Calculated properties

Formula  Space group  System  Theory  Remark  Result  experiment
MnTiZr6  P-6m2, hexagonal  -  r2SCAN  -  total magnetic moment per atom 0.54 Bohr magnetons per atom  -
Co2Hf3Ge4  C2/m, monoclinic  -  PBEsol+DMFT  -  largest long-lived d-shell local moment in the paramagnetic state 0.254 μB; largest unscreened (instantaneous) d-shell local moment 1.390 μB; quasiparticle mass renormalization 1.316  -
Pb2Mg6Se4Te3S  Fmm2  -3% biaxial strain in the (001) plane, other dimensions held  PBEsol  -  strain energy per atom 14.26 meV/atom; average in-plane stress (σ_xx + σ_yy)/2 (tensile > 0) -2.591 GPa  -
stannite-type copper manganese tin sulfide  -  -  WC  doubtful: it includes the strain energy of another functional's geometry  E_f -0.41 eV/atom  -
H4CrO2Cl2  C2/m  spins up-up-down  r2SCAN  -  highest spin magnetic moment among all atomic sites 3.069 μB; energy relative to the ferromagnetically initialized state -5.127 meV per Cr atom  -
K4Li2AlGaP4  I222, orthorhombic  +1.5% biaxial strain in the (001) plane  LDA  -  directionally averaged hole effective mass (harmonic mean) 1.529 m_e  -
RbZnInCl6  P312  on the lattice of CsZnInCl6  PBEsol  -  Voigt–Reuss–Hill shear modulus 6.17 GPa; Hill-averaged Young's modulus 16.04 GPa; second-order elastic constant C11 33.03 GPa; second-order elastic constant C12 13.90 GPa; second-order elastic constant C13 5.96 GPa  -
In4NAs3  P3m1  -  PET-OMat-S (machine-learned potential)  -  volume 26.0 A^3/atom  -
B11 TiAu  -  -2% biaxial strain in the (001) plane  PET-OMat-S (machine-learned potential)  -  strain energy per atom 7.479 meV/atom; average in-plane stress (σ_xx + σ_yy)/2 (tensile > 0) -3.449 GPa  -
lithium tetraselenophosphate (Li3PSe4)  I-42m, tetragonal  -  PET-OMAD-S (machine-learned potential)  without LO-TO splitting  maximum zone-center phonon frequency (no LO-TO splitting) 427 cm^-1  -
Y5Cu4Ga  P4/mmm  -2.4% uniaxial strain along [001]  PBEsol  doubtful  strain energy per atom 3.970 meV/atom  -
Sc3O  P63/mcm, hexagonal  -  PBEsol  -  cell parameter a 5.578 Å; unit-cell parameter c 5.253 Å; density 3.539 g cm⁻³; average nearest-neighbor distance 2.205 Å  -
OsPd8  I4/mmm, tetragonal  -  PET-OMat-S (machine-learned potential)  -  volume 15.1 A^3/atom  -
chalcopyrite silver thioaluminate  -  -  PBEsol  -  E_f -0.76 eV/atom  -
ScRuCuSn  F-43m  -  HSE06  -  computed bandgap 0.00 eV  -
NaHgN3O6  R3, rhombohedral  -  LDA  -  electron band mass 0.42 m_e  -
Cu3Bi  Pmmn, orthorhombic  -  HSE06  doubtful: it includes the strain energy of another functional's geometry  E_f 0.09 eV/atom  -
MoRu5  Cmmm  +2% biaxial strain in the (001) plane  r2SCAN+rVV10  -  computed bandgap 0.00 eV  -
PtTl2F6  P-3m1, trigonal  -1.5% uniaxial strain along [1-100]  r2SCANh  -  strong-absorption edge at α = 10 × 10⁴ cm⁻¹ 3.728 eV; spectral reflectance at 589 nm 10.26 %; real part of the complex refractive index at 589 nm 1.943; extinction coefficient at 589 nm 0.000; real part of the complex refractive index at 193 nm 2.546; extinction coefficient at 193 nm 0.299  -
InPd6Te  P4/mmm, tetragonal  -  PBEsol  -  bulk modulus 169 GPa  -
Pt7Ni5  Pmm2  -  rev-vdW-DF2  -  total magnetic moment per atom 0.41 Bohr magnetons per atom  -
Ca3CdS4  Pmmm  -  PBEsol  -  volume 21.8 A^3/atom  -
LiCrTe2  P-3m1, trigonal  spins parallel  r2SCAN+SOC  -  computed bandgap 0.00 eV  -
VRu  Imma  -  PET-OMat-S (machine-learned potential)  -  volume 13.6 A^3/atom  VRu (Pm-3m): volume 13.50 Å³/atom (diffraction)
Mg4Pd3Cu  Cmcm  -  HSE06  doubtful: it includes the strain energy of another functional's geometry  E − E(I4/mmm ordering) -0.100 meV/atom  -
Ca2HfSe4  I4/mmm, tetragonal  -  PET-MAD-S 1.6 (machine-learned potential)  -  E_f -1.69 eV/atom  -
AuRh7  Fm-3m, cubic  -1.2% uniaxial strain along [110]  PBEsol  -  average DOS within approximately ±0.2 eV of the Fermi level 1.606 states/eV per atom; strain energy per atom 2.340 meV/atom; axial stress under uniaxial loading (tensile positive) -4.703 GPa  -
AgAuZnSiS4  I-4, tetragonal  +1% biaxial strain in the (001) plane  B1WC  -  computed bandgap 1.82 eV  -
rhenium triboride (ReB3)  R-3m, rhombohedral  -3% biaxial strain in the (0001) plane  LDA  -  average DOS within approximately ±0.2 eV of the Fermi level 0.270 states/eV per atom  -
SrTiH4  R-3m, rhombohedral  -  WC  -  E_f -0.40 eV/atom  -
CaCuAs  P63/mmc, hexagonal  -  PBEsol  -  average DOS within approximately ±0.2 eV of the Fermi level 0.142 states/eV per atom  -
Sr2Cd3GaSn4  P-4m2, tetragonal  -  r2SCAN  -  computed bandgap 0.00 eV  -